Within WC, B2 GaRu in Pm-3m is found to have a density of states within about 0.2 eV of the Fermi energy of 0.894 states/eV per atom and a mean Fermi velocity ⟨vF⟩ of 4.800 10⁵ m/s.
La2ScGaO6 in P21/c was studied in GGA-PBEsol (remark: without LO-TO splitting), where its ω_max(Γ) equals 673 1/cm.
Within PBE+D3(BJ), In3GaTe4 in P3m1 is found to have a mass per unit volume of 5.703 g/cm^3, a mean distance to the closest neighbouring atom of 2.752 angstrom, a unit cell dimension a of 4.236 angstrom, a c lattice constant of 17.33 angstrom and an average nearest-neighbor distance at the 3-coordinate Te site of 2.810 angstrom.
Within HSE06@PBE, orthorhombic tridymite (O2Si) in C2221 (+4.5% strain along [010], no Poisson relaxation) is found to have a theoretical electronic band gap of 7.28 eV. Experimentally, unstrained O2Si (phase not stated) has a band gap of 9.1 eV (298 K).
Within rev-vdW-DF2, S6SnTa2 in C2/m is found to have a volume of 20.5 Å^3/atom.
Within GGA-PBEsol, HfO8Ti2Zr in P-4m2 (biaxial ε∥ = -0.8%, (110) plane) is found to have a volume of 12.6 Å^3/atom.
L10 NiFe in P4/mmm (+1% uniaxial strain along [001]) was studied in GGA-PBEsol (remark: without LO-TO splitting), where its ω_max(Γ) equals 295 1/cm.
BiGeSb3Te7 in P3m1 was studied in rVV10, where its unit cell dimension a equals 4.397 angstrom, its c lattice constant equals 24.02 angstrom, its mass per unit volume equals 6.358 g/cm^3 and its mean distance to the closest neighbouring atom equals 3.084 angstrom.
Within PET-OMat-S (machine-learned potential), O3TiV in R-3 (biaxial ε∥ = -1%, (11-20) plane) is found to have an elastic strain energy of 1.687 meV/atom and an average in-plane stress (tensile positive) of -2.418 GPa.
Within PBE0, NiAs-type MnSe in P63/mmc (+2% biaxial strain in the (0001) plane) is found to have a total magnetic moment per atom of 0.00 μB/atom.
PbSSeZn in R3m was studied in MACE-MPA-0 (machine-learned potential) (remark: doubtful: it relaxed to a cell whose proportions differ from the given one's by over 8%), where its lowest ω_opt(Γ) (< 0 if imaginary) equals 26.96 1/cm.
Within GGA-PBE, Nb5C2N3 in R-3m is found to have a volume of 11.0 Å^3/atom.
W3MoO12 in Pmm2 (-2.4% biaxial strain in the (001) plane, other dimensions held) was studied in GGA-PBE (remark: doubtful), where its conduction-band effective mass equals 0.25 m₀.
Within GGA-PBEsol, GeBi2S4 in I-4m2 is found to have a volume of 23.9 Å^3/atom.
CSn in P63mc was studied in BLYP (remark: doubtful: it includes the strain energy of another functional's geometry), where its E_f equals 0.84 eV atom⁻¹.
Within PET-MAD-S 1.6 (machine-learned potential), GaN2Sc in R-3m (biaxial ε∥ = +0.5%, (0001) plane) is found to have an elastic strain energy of 0.861 meV/atom and an average in-plane stress (tensile positive) of 2.645 GPa.
Within HSE, Al2NP in P-4m2 (on the lattice of Ga2NP) is found to have a theoretical electronic band gap of 1.91 eV.
Within GGA-PBE, Cd6S3Se2Te in Cm is found to have a directionally averaged hole effective mass (harmonic mean) of 0.248 m₀.
Within GGA-PBE, wurtzite GeSi in P63mc (+2% uniaxial deformation along [1-100]) (remark: without LO-TO splitting) is found to have an ω_max(Γ) of 393 1/cm. Experiment gives Si0.5Ge0.5 (diamond-type random alloy, Fd-3m) a highest zone-centre phonon of 490 cm⁻¹ (film, 300 K, Raman scattering).
AlInN3Sc in P3m1 (+1.5% uniaxial deformation along [11-20]) was studied in GGA-PBEsol, where its volume equals 10.8 Å^3/atom.
Within LDA, Al3As2Sb in Imm2 (+2.4% uniaxial strain along [100]) is found to have a volume of 24.5 Å^3/atom.
Within HSE, AlAs6Ga7P2 in R3 is found to have a theoretical electronic band gap of 0.30 eV.
NbSeTe in P-6m2 was studied in PBE+D3(BJ), where its density of states within about 0.2 eV of the Fermi energy equals 1.073 states/eV per atom, its Voigt–Reuss–Hill shear modulus equals 15.15 GPa, its Hill-averaged Young's modulus equals 41.01 GPa, its single-crystal elastic constant C11 equals 86.00 GPa, its single-crystal elastic constant C12 equals 61.14 GPa and its single-crystal elastic constant C13 equals 16.49 GPa.
BaHfO6SrZr in F-43m was studied in GGA-PBE, where its conduction-band effective mass equals 0.50 m₀.